Simulation summary

| Formula | Space group | Case | Theory | Remark | Result | measured |
|---|---|---|---|---|---|---|
| KMnCl₃ (potassium manganese chloride) | P2₁/m, no. 11 | - | HISS | not the ground state | computed widest gap near the Fermi level 5.737 eV; computed gap between filled and empty levels 5.737 eV; largest spin moment on one atom 4.528 μB | KMnCl3 (β, Pnma): ordered moment = 3.78 μB (for Mn, spiral magnetic structure) |
| AgCu(001) | Cmmm, no. 65 | film 4.1 angstroms in thickness | PBEsol | doubtful | work function 4.41 eV | - |
| BS₂ (boron disulfide) | P2₁/c, no. 14 | point defect Ge_B (site 2 of 2), 1 out of 8 | rVV10 | doubtful | substitution energy 1.58 eV | - |
| Y₂Ag₂ZrTiS₈ | C2/m, no. 12 | - | r2SCAN | - | hole mass (harmonic mean over directions) 0.396 m_e; median energy of the optical transitions 3.703 eV; energy of mixing from YAgZrS4 and YAgTiS4 in the Imma structure 3.418 meV/atom | - |
| NbTi₂SnS₈ | C2, no. 5 | atomically thin sheet, layer count 2 | rev-vdW-DF2 | - | density of states within about 0.2 eV of the Fermi level 0.336 states/eV per atom | - |
| MnFeAs(110) | F4̄3m, no. 216 | film 9.6 angstroms in thickness | LDA | doubtful | work function 4.84 eV | - |
| HgGa₂Se₃Te | P1, no. 1 | - | HSE06 | - | computed widest gap near the Fermi level 1.623 eV; computed gap between filled and empty levels 1.623 eV | - |
| Ba₂TiTaO₆ | Fm3̄m, no. 225 | point defect Va_Ti×, vs. pure elements, 40 atoms/cell | HSE06 | doubtful: it includes the strain energy of another functional's geometry | formation energy 3.99 eV | - |
| ScHf₆N₈ | Fm3̄m, no. 225 | point defect Va_N× (5-fold site), periodic cell with 60 atoms | r2SCAN | - | density of states within about 0.4 eV of the Fermi level 0.171 states/eV per atom | - |
| Ge₂Si₂C | Imm2, no. 44 | point defect Al_Si (site 1 of 4), 1 out of 20 | HSE06 | doubtful: it includes the strain energy of another functional's geometry | substitution energy 0.64 eV | - |
| Sc₅PdGa₄(110) | P4/mmm, no. 123 | film 7.0 angstroms in thickness | PBEsol | - | surface energy 1.42 J/m² | - |
| CoPdPt₂Cu₁₀ | Pm, no. 6 | - | MACE-MPA-0 (machine-learned potential) | - | volume 12.9 Å³ per atom | - |
| Nb3Ir4Zn | P4/mmm | Rh substituting for Ir (next to 4 Ir and 8 Nb), 1 in 16 | PBEsol | - | density of states within about 0.4 eV of the Fermi level 0.775 states/eV per atom | - |
| InGaPAs | Pm, no. 6 | point defect Va_Ga× (site 2 of 3), periodic cell with 24 atoms | r2SCAN | - | mean outward shift of the defect site's first shell of neighbours -0.202 Å; largest shift of a host atom 0.255 Å | - |
| TaSnSe2 | P63/mmc | (11-20) surface, 5.1 Å film | r2SCAN | - | mean distance to the nearest neighbour 2.630 Å; distance between the film's outermost nuclei 3.841 Å; shortest distance between two atoms 2.484 Å | - |
| TaNbSn2S4Se4 | P-1 | - | r2SCAN+SOC | doubtful: it includes the strain energy of another functional's geometry | energy of mixing from NbSnS2Se2 and TaSnS2Se2 in the C2/m structure -1.620 meV/atom | - |
| Na₃LuCl₆(112̄0) | R3̄, no. 148 | film 14.0 angstroms in thickness | PET-OMAD-S (machine-learned potential) | - | surface energy 0.22 J/m² | - |
| Al₄N₂PAs | R3m, no. 160 | - | r2SCAN | - | lattice constant a 3.487 Å; lattice constant c 35.21 Å | - |
| Au₅Al | - | film with its surfaces parallel to the (101̄0) planes, ~13 Å slab cut parallel to {11-20} of the hexagonal parent structure, with Hg occupying the outermost Au sites | TM | - | work function 4.45 eV | - |
| MnSn(101̄0) | P6/mmm, no. 191 | film 16.9 angstroms in thickness | r2SCAN | - | mean distance to the nearest neighbour 2.695 Å; distance between the film's outermost nuclei 16.02 Å; shortest distance between two atoms 2.602 Å | - |
| Rb2CuCl2Br2 | Cmce | (001) surface, 7.1 Å film | r2SCAN | - | electron affinity 5.34 eV | - |
| Sc₂CoNiGa₁₀ | P4/mmm, no. 123 | point defect Va_Sc×, vs. pure elements, 28 atoms/cell | PBEsol | - | formation energy 2.51 eV | - |
| SrAg₂GeSi | I4mm, no. 107 | point defect Al_Si, 1 out of 5 | vdW-DF-cx | - | density of states within about 0.4 eV of the Fermi level 0.346 states/eV per atom | - |
| AlB₂P₂As | C2, no. 5 | - | r2SCAN | - | electron effective mass 0.32 electron masses | - |
| Zr₅Ru | P4/mmm, no. 123 | - | PBEsol | - | density of states within about 0.4 eV of the Fermi level 1.107 states/eV per atom | - |
| Ag2Se | Pnma | (001) surface, 13.8 Å film | HISS | doubtful: it includes the strain energy of another functional's geometry | surface energy 0.36 J/m² | - |
| Ti2Ru3Sb2 | R3m | neutral Ti-on-Ru antisite (site 2 of 3), 28-atom cell | HSE06 | doubtful: the moment doesn't fit the electron count, so bands are partly filled on this k-mesh | computed gap between filled and empty levels 0.000 eV; net spin moment of the cell 3.5 μB; largest spin moment on one atom 1.229 μB | - |
| Ba2LuInO5 | Cm | - | PBEsol | doubtful | hole mass (harmonic mean over directions) 2.880 m_e | - |
| RhAl₃ | P6₃/mmc, no. 194 | point defect Si_Al (3-fold site), 1 out of 24 | HSE06 | - | substitution energy 0.97 eV | - |
| Sc₂SnGeSb₂Te₈ | Pm, no. 6 | - | LAK | doubtful: it includes the strain energy of another functional's geometry | energy of mixing from ScSnSbTe4 and ScGeSbTe4 in the R3m structure 1.204 meV/atom | - |
| Zn3Ta2O8 | C2/c | B substituting for Zn (site 2 of 2), 1 in 6 | HSE06 | - | computed widest gap near the Fermi level 3.709 eV; computed gap between filled and empty levels 1.167 eV; net spin moment of the cell 1 μB; largest spin moment on one atom 0.391 μB | undoped Zn3Ta2O8 (C2/c): band gap = 4.5 eV (powder, UV-Vis diffuse reflectance) |
| Pt₃Bi₄Te₂(101̄0) | P31m, no. 157 | film 18.3 angstroms in thickness | HSE06 | - | computed band gap 0.00 eV | - |